Computed values

When BHfRu3 in Pm-3m is calculated with MACE-MPA-0 (machine-learned potential), the energy of formation is -0.50 eV per atom.
We ran Stillinger-Weber (force field) on HgS2Te2Zn3 in P3m1 (remark: without LO-TO splitting) and found that its top optical phonon is 418 cm⁻¹.
When Mg2Al2S3Te2 in P-3m1 (-2.4% biaxial strain in the (0001) plane, other dimensions held) is calculated with HSE06+D3, the computed smallest direct gap is 3.726 eV, the energy relative to the unstrained cell is 11.08 meV/atom and the mean in-plane stress, positive in tension is -3.195 GPa.
We ran r2SCAN meta-GGA on ordered RuSi0.5Ge1.5 in P3m1 (in the unit cell of Sn2SiGe3) (remark: doubtful: a control may not isolate what it is meant to, or may not be quite as described) and found that its resistivity times mean free path, ρλ (along c) is 135.4 10⁻¹⁶ Ω m².
We ran HSE06 hybrid DFT on GaTa in Cmcm (remark: without LO-TO splitting) and found that its top optical phonon is 304 cm⁻¹.
When ordered CaGa1.5Al0.5 in Cm is calculated with AM05 (remark: doubtful: it includes the strain energy of another functional's geometry), the energy of formation is -0.46 eV per atom.
When C3Si5 in R3m (-2% [0001] uniaxial strain) is calculated with HSE12s, the computed band gap is 0.00 eV.
We ran DFT-LDA on hexagonal CdS (+1% [0001] uniaxial strain) and found that its volume is 24.5 Å³ per atom. Experimentally, unstrained CdS (P63mc) has a volume of 25.12 Å³/atom (diffraction).
We ran r2SCAN meta-GGA on ZrPt8 in I4/mmm and found that its lowest optical phonon at the zone centre (negative if imaginary) is 89.35 cm⁻¹.
We ran DFT (PBEsol) on Au2GeHgS2Te2 in C2 and found that its shear modulus (Hill average) is 6.07 GPa, its Young's modulus (Hill average) is 16.84 GPa, its Poisson's ratio (Hill average) is 0.386, its longitudinal speed of sound in a polycrystal is 2.091 km/s and its transverse speed of sound in a polycrystal is 0.901 km/s.
We ran PET-OMat-S (machine-learned potential) on Bi2O3 in R-3c (remark: without LO-TO splitting) and found that its top optical phonon is 498 cm⁻¹.
When B19 NiTi is calculated with DFT (PBEsol) (remark: doubtful: it relaxed to a cell whose proportions differ from the given one's by over 8%), the volume is 13.0 Å³ per atom. Measurements on NiTi (P21/m) find a volume of 13.69 Å³/atom (diffraction).